Simulation summary

DFT (r2SCAN) predicts that La3Al2 (Imm2) has a volume of 29 Å³/atom.
DFT (r2SCAN) predicts that Y3Pd2Au3 (P-62m, No. 189) has a shear modulus of 34 GPa and a Young's modulus of 91 GPa.
r2SCAN+rVV10 gives SrAl2S4 (Cccm) an energy of formation of -1.7 eV/atom.
hybrid DFT (HSE06) gives AsPO5 (P2_12_12_1, No. 19) a net moment of 0.0 μB/atom.
DFT (r2SCAN) gives Sc8TiN6 (R-3, No. 148) a density of 3.94 g/cm³, an energy above competing phases of 50 meV/atom, a cohesive energy of 6.09 eV/atom and a states at Fermi level of 0.36 per eV per atom.
hybrid DFT (HSE06) predicts that strontium orthostannate (Imma, No. 74) has a calculated band gap of 3.5 eV. When Sr2SnO4 (Cmce) is measured, the optical gap is 4.6 eV (roughly, at an unstated temperature, by optical absorption).
r2SCAN+rVV10 predicts that Li3Pd4Sb (Im-3m, No. 229) has a bulk modulus of 108 GPa.
r2SCAN+rVV10 predicts that Na2VS2F (P-3m1, No. 164) (remark: the magnetic order is undecided) has a largest atomic moment of 1.64 μB and a magnetisation of 0.00 T.
r2SCAN+rVV10 gives K3LiP2O7 (C2221) an energy of formation of -2.5 eV/atom.
DFT (r2SCAN) gives MgNi3O6 (P-1) a shear modulus of 71 GPa and a Young's modulus of 178 GPa.
r2SCAN+rVV10 gives MgIn2GeN4 (Pmn2_1, No. 31) an energy of formation of -0.5 eV/atom.
DFT (r2SCAN) predicts that Ti4ON (Fdd2, No. 43) has a volume of 12 Å³/atom.